{"formula": "YTaN2O(110)", "sg": "Pmc21, No. 26", "case": "12.5 Å film", "xc": "optB86b-vdW", "calculated E_gap [eV]": 2.4, "observed": "bulk YTaN2O (alloy, Pnma): band gap = 2.1 eV (diffuse reflectance)"}
{"formula": "Ni3Al2", "sg": "Fdd2, No. 43", "xc": "HSE", "calculated E_gap [eV]": 0.0}
{"formula": "CuSO4", "sg": "P-42c, No. 112", "xc": "HSE", "remark": "doubtful", "calculated E_gap [eV]": 2.4}
{"formula": "HgBi2(10-10)", "sg": "P-3m1, No. 164", "case": "7.8 Å film", "xc": "v2-sregTM", "calculated E_gap [eV]": 0.0}
{"formula": "Pd2In(001)", "sg": "Pnma, No. 62", "case": "12.4 Å film", "xc": "r2SCAN+rVV10", "calculated E_gap [eV]": 0.0}
{"formula": "Heusler GdPd2In(110)", "case": "9.5 Å film", "xc": "GGA-PBEsol", "calculated E_gap [eV]": 0.0}
{"formula": "ErFe2B2(100)", "sg": "I4/mmm, No. 139", "case": "7.1 Å film", "xc": "r²SCAN", "calculated E_gap [eV]": 0.0}
{"formula": "Zn3NiO4", "sg": "Cmmm", "xc": "HSE", "remark": "not the ground state", "calculated E_gap [eV]": 2.7}
{"formula": "Zr2GaN", "sg": "R-3m, No. 166", "xc": "HSE", "calculated E_gap [eV]": 0.0}
{"formula": "Ti2Pt2InBi(110)", "sg": "I-42d, No. 122", "case": "4.4 Å film", "xc": "r²SCAN", "remark": "doubtful: the gap is so narrow that the bands may be crossed or inverted", "calculated E_gap [eV]": 0.0}
{"formula": "Cs2LaAgI6(10-10)", "sg": "P-3m1, No. 164", "case": "14.5 Å film", "xc": "GGA-PBEsol", "calculated E_gap [eV]": 2.5}
{"formula": "Mo3N2(10-11)", "sg": "R-3m, No. 166", "case": "7.3 Å film", "xc": "r²SCAN", "calculated E_gap [eV]": 0.0}
{"formula": "Nb3Rh(110)", "sg": "Fm-3m, No. 225", "case": "4.5 Å film", "xc": "r²SCAN", "calculated E_gap [eV]": 0.0, "observed": "bulk Nb3Rh (Pm-3n): band gap = 0 eV (a metal, no gap)"}
{"formula": "ScPtAl(001)", "sg": "Pnma, No. 62", "case": "3.8 Å film", "xc": "HSE12s+SOC", "calculated E_gap [eV]": 0.0}
{"formula": "TaNi4Ga(010)", "sg": "C2/m, No. 12", "case": "11.7 Å film", "xc": "GGA-PBEsol", "calculated E_gap [eV]": 0.0}
{"formula": "rutile-type SiO2(001)", "case": "9.4 Å film", "xc": "HSEsol", "calculated E_gap [eV]": 4.5, "observed": "bulk SiO2 (P42/mnm): optical gap = 8.75 eV (single crystal, 290 K, optical absorption threshold)"}
{"formula": "TaFeSi(100)", "sg": "Pnma, No. 62", "case": "9.2 Å film", "xc": "r2SCAN+rVV10", "calculated E_gap [eV]": 0.0}
{"formula": "Sc2MoMn(110)", "sg": "P4mm, No. 99", "case": "4.3 Å film", "xc": "GGA-PBEsol", "calculated E_gap [eV]": 0.0}
{"formula": "Ag2AlBSe4(100)", "sg": "I-4, No. 82", "case": "5.8 Å film", "xc": "HSE03", "calculated E_gap [eV]": 2.0}
{"formula": "YNi2In", "sg": "P63/mmc, No. 194", "xc": "HSE12s", "calculated E_gap [eV]": 0.0}
{"formula": "Fe3Ge2", "sg": "R-3m", "xc": "GGA-PBEsol", "calculated E_gap [eV]": 0.0}
{"formula": "CsO4Br(001)", "sg": "I41/amd, No. 141", "case": "18.5 Å film", "xc": "r²SCAN", "calculated E_gap [eV]": 4.3}
{"formula": "AlCu", "sg": "P21/m", "xc": "vdW-DF-C09", "calculated E_gap [eV]": 0.0, "observed": "AlCu (body-centered orthorhombic): band gap = 0 eV (metallic, no gap)"}
{"formula": "ZrRhGa(10-10)", "sg": "P-62m, No. 189", "case": "18.7 Å film", "xc": "r²SCAN", "calculated E_gap [eV]": 0.0}
{"formula": "HfSnO4", "case": "(001) film, about 10 Å thick (on the ordered crystal's own axes)", "xc": "HSEsol", "calculated E_gap [eV]": 3.9}
{"formula": "CaSnTeO6", "sg": "P312", "case": "(11-20) surface, 10.6 Å film", "xc": "GGA-PBEsol", "calculated E_gap [eV]": 1.5}
{"formula": "Cs2Rb2HgBi2(11-20)", "sg": "R-3m, No. 166", "case": "15.9 Å film", "xc": "GGA-PBEsol", "calculated E_gap [eV]": 0.3}
{"formula": "Ag2InGaTe4(100)", "sg": "I-42m, No. 121", "case": "6.3 Å film", "xc": "HISS", "calculated E_gap [eV]": 1.8, "observed": "AgGa0.5In0.5Te2 (alloy, I-42d): band gap = 1.14 eV (film, optical absorption)"}
{"formula": "Rh5NiAl4", "sg": "P4/mmm", "xc": "r2SCAN+rVV10", "calculated E_gap [eV]": 0.0}
{"formula": "TaMo2C", "case": "(11-20) surface slab, about 8 Å thick (on the ordered crystal's own axes)", "xc": "GGA-PBEsol", "calculated E_gap [eV]": 0.0}
{"formula": "ZnPbF6(11-20)", "sg": "R-3, No. 148", "case": "13.1 Å film", "xc": "GGA-PBEsol", "calculated E_gap [eV]": 1.9}
{"formula": "RhSeSO8", "sg": "Cm", "xc": "rev-vdW-DF2", "calculated E_gap [eV]": 0.0}